We ran DFT-r2SCAN on Be2CaF8Na2 (space group R-3m, No. 166) and found that its calculated smallest valence-to-conduction band gap at the same k-point is 8.241 eV.
When CdPb2SnTe4 (space group C2/m, No. 12) (same cell size and shape as Pb2SnZnTe4) is calculated with SOGGA, the calculated electronic band gap is 0.00 eV.
When B20 CoSi (space group P213) (-1% uniaxial strain along [111]) is calculated with DFT-r2SCAN, the mean atomic volume is 10.5 A^3/atom.
When As8GeMg4Sn3 (space group P1, No. 1) (+1% uniaxial strain parallel to [001]) is calculated with DFT-r2SCAN, the hole effective mass (harmonic mean over directions) is 0.243 m₀, the strain energy per atom is 0.530 meV per atom and the σ_uniaxial (tensile > 0) is 0.653 GPa.
When MoTe4W (space group Cmm2, No. 35) is calculated with rMS-RPBEl (remark: doubtful), the hole effective mass (harmonic mean over directions) is 0.712 m₀.
We ran DFT-PBEsol on AuCaCuGeS4 (space group C2, No. 5) and found that its crystal density is 5.122 g/cm3, its mean distance to the closest neighbouring atom is 2.348 Å, its length of lattice vector a is 8.959 Å, its cell length b is 7.292 Å, its c lattice constant is 6.557 Å and its angle β between the conventional lattice vectors a and c is 130.6 deg.
We ran DFT-r2SCAN on Au3AsSSe3 (space group Cm) (remark: doubtful: it includes the strain energy of another functional's geometry) and found that its E_f is 0.10 eV atom⁻¹.
In experiments on BaGe7P12 (R-3), the band gap is 1.6 eV (powder, diffuse reflectance). We ran RS-DDH on BaGe7P12 (space group R-3, No. 148) and found that its calculated electronic band gap is 1.47 eV.
We ran r2SCAN+D3(BJ) on Se3SnTeV (space group Cm, No. 8) and found that its mean atomic volume is 25.4 A^3/atom.
We ran DFT-HSE06 on Au2InSn (space group P4/mmm) (remark: doubtful) and found that its mean carrier speed at the Fermi energy is 11.01 10⁵ m/s.
When BiMg2P2Pb2SbSr2 (space group Cm, No. 8) (same cell size and shape as Sr2Ca2Mg2P2BiSb) is calculated with DFT-PBEsol (remark: doubtful), the electron band mass is 0.40 m₀.
When FeMgPd6 (space group Cmmm, No. 65) is calculated with vdW-DF2, the average DOS within approximately ±0.4 eV of the Fermi level is 0.937 states/eV per atom, the spin polarization around the Fermi energy is -26.48 % and the maximum local spin moment is 3.123 Bohr magnetons.
Experiment gives BPd2 (Pnnm) a volume of 12.47 Å³/atom (diffraction). We ran DFT-HSE06 on BPd2 (space group I4/mcm, No. 140) and found that its mean atomic volume is 11.6 A^3/atom.
When CoPt2 (space group Immm, No. 71) (+−+− spin arrangement) is calculated with PBEsol+SOC, the total magnetic moment per atom is 0.00 μB/atom.
We ran r2SCAN+D3(BJ) on OSeSn (space group P3m1, No. 156) and found that its E_f is -0.87 eV atom⁻¹.
We ran HSE12s on Co2FeNPt (space group P4/mmm, No. 123) and found that its total magnetic moment per atom is 1.52 μB/atom.